How well do first-principles methods describe TmNi10Si2 (P4/nmm)?

### Volume
| source | value | notes |
|---|---|---|
| r2SCAN meta-GGA | 11.55 Å³/atom | calculated |
| GGA-PBE | 11.85 Å³/atom | calculated |
| expt. | 11.94 Å³/atom | diffraction |

### Lattice constant a
| source | value | notes |
|---|---|---|
| GGA-PBE | 8.135 Å | calculated |
| expt. | 8.168 Å | diffraction |

### Lattice constant c
| source | value | notes |
|---|---|---|
| GGA-PBE | 4.656 Å | calculated |
| expt. | 4.654 Å | diffraction |